Computed values

[r²SCAN+rVV10] ErHg2Sn (P4/mmm): elongation of the equilibrium crystal shape = 1, ECS flatness = 1.065, area fraction of the dominant facet family in the Wulff shape = 34 %, ⟨γ⟩_Wulff = 0.99 J/m², E_form (5 nm NP) = -0.291 eV atom⁻¹, sphericity of the Wulff shape = 0.96
[r2SCAN meta-GGA] Er2Zr3Sn4 (P63/mcm): crystallographic density Dx = 8.39 g/cm³, decomposition energy (negative if stable) = 116 meV atom⁻¹, DOS at EF = 0.91 per eV per atom
[GGA-PBEsol] NdMg5Ni (Cmcm), (100) surface, non-spin-polarized: surface formation energy = 0.96 J/m²
[r2SCAN meta-GGA] Pt3V(SO4)4 (P-1) (remark: the magnetic order is undecided): net spin moment = 0.12 μ_B/atom
[r2SCAN meta-GGA] Zr5Al3C (P63/mcm), (10-12) surface: surface formation energy = 1.89 J/m²
[HSE06+D3] ordered AlSb0.75As0.25 (P-43m): calculated bandgap = 1.51 eV
[r²SCAN+rVV10] CaMgSi (Pnma): V/N = 22.6 Å^3/atom; vs measured: volume = 22.68 Å³/atom (100 K, diffraction)
[r²SCAN+rVV10] Sc3SiS2 (C2/m): crystallographic density Dx = 3.38 g/cm³, decomposition energy (negative if stable) = 20 meV atom⁻¹, E_coh per atom = 5.66 eV atom⁻¹, DOS at EF = 0.28 per eV per atom
[r²SCAN+U] CoTi2O5 (Cmc21): ΔHf = -2.78 eV atom⁻¹
[r2SCAN meta-GGA] α-BaCaAlF7: bulk modulus = 69 GPa
[r²SCAN+rVV10] ordered BaHf0.75Ti0.25O3 (Im-3m): V/N = 14.0 Å^3/atom
[r²SCAN+rVV10] Sc3Ir2In3 (P-62m), (11-21) surface: surface formation energy = 1.48 J/m²
[r²SCAN+rVV10] Y5AuTe4 (I4/m): bulk modulus = 62 GPa
[r2SCAN meta-GGA] SrNiAl4 (Pmma): shear modulus μ = 50 GPa, modulus of elasticity in tension = 116 GPa
[the study of a defect (r²SCAN, along one configuration coordinate)] Mg2Ni3O8 (C2/m), Ru-on-Ni substitution: defect emission linewidth (FWHM) at T = 300 K = 0.29 eV, defect Huang-Rhys factor S = 3.0
[HSE06 hybrid DFT] In2Ga3P3Te3 (Cm): V/N = 27.1 Å^3/atom